Computed values

[hybrid DFT (HSE06)] Al2O5Si [#141], temperature: 300: lattice thermal conductivity along the c axis at 300 K (BTE, HSE06) = 9.10 W m⁻¹ K⁻¹ [lab value: Al2O5Si (sillimanite, Pnma): thermal conductivity 9.1 W/(m K) (293 K)]
[hybrid DFT (HSE06)] Ga2GeN4Zn [#31], temperature: 300: lattice thermal conductivity along the c axis at 300 K (BTE, HSE06) = 95.47 W m⁻¹ K⁻¹
[hybrid DFT (HSE06)] zinc-blende GaN [#216], temperature: 300: lattice thermal conductivity along the c axis at 300 K (BTE, HSE06) = 226.37 W m⁻¹ K⁻¹, relative increase in HSE06 κ_ph at T = 300 K with all elements monoisotopic = 44.1 % [lab value: GaN (P63mc): thermal conductivity 200 W/(m K) (along c)]
[hybrid DFT (HSE06)] Sr2Al2TiGeO6(BO3)2 [P-3], temperature: 300: lattice thermal conductivity along the c axis at 300 K (BTE, HSE06) = 2.75 W m⁻¹ K⁻¹
[hybrid DFT (HSE06)] AsMgNTh [#166], temperature: 300: lattice thermal conductivity along the c axis at 300 K (BTE, HSE06) = 4.98 W m⁻¹ K⁻¹
[hybrid DFT (HSE06)] BClMg2N2 [#187], temperature: 300: lattice thermal conductivity along the c axis at 300 K (BTE, HSE06) = 5.47 W m⁻¹ K⁻¹
[hybrid DFT (HSE06)] As4Si3 [#11], temperature: 300: lattice thermal conductivity along the c axis at 300 K (BTE, HSE06) = 2.24 W m⁻¹ K⁻¹
[hybrid DFT (HSE06)] β-O7Si2Y2 [#12], temperature: 300: lattice thermal conductivity along the c axis at 300 K (BTE, HSE06) = 9.53 W m⁻¹ K⁻¹ [lab value: thermal conductivity 6.3 W/(m K) (polycrystal, 295 K, steady-state thermoreflectance)]
[hybrid DFT (HSE06)] Fe3Al2Si3 [P-1], temperature: 300: lattice thermal conductivity along the c axis at 300 K (BTE, HSE06) = 13.49 W m⁻¹ K⁻¹
[hybrid DFT (HSE06)] C9GeSi8 [#119], temperature: 300: lattice thermal conductivity along the c axis at 300 K (BTE, HSE06) = 236.21 W m⁻¹ K⁻¹
[hybrid DFT (HSE06)] Ge2O6Sn [#136], temperature: 300: lattice thermal conductivity along the c axis at 300 K (BTE, HSE06) = 28.59 W m⁻¹ K⁻¹
[hybrid DFT (HSE06)] zinc palladium oxide (ZnPd3O7) [#148], temperature: 300: lattice thermal conductivity along the c axis at 300 K (BTE, HSE06) = 8.92 W m⁻¹ K⁻¹
[hybrid DFT (HSE06)] α-B6O, temperature: 300, grain: 20: lattice thermal conductivity along the c axis at 300 K (BTE, HSE06) = 213.03 W m⁻¹ K⁻¹
[hybrid DFT (HSE06)] B2GaO6Sc [#148], temperature: 300: lattice thermal conductivity along the c axis at 300 K (BTE, HSE06) = 12.31 W m⁻¹ K⁻¹
[hybrid DFT (HSE06)] CaCrFKO4 [#14], temperature: 300: lattice thermal conductivity along the c axis at 300 K (BTE, HSE06) = 1.00 W m⁻¹ K⁻¹
[hybrid DFT (HSE06)] magnesium zinc oxide (MgZn2O3) [#36], temperature: 300: lattice thermal conductivity along the c axis at 300 K (BTE, HSE06) = 33.03 W m⁻¹ K⁻¹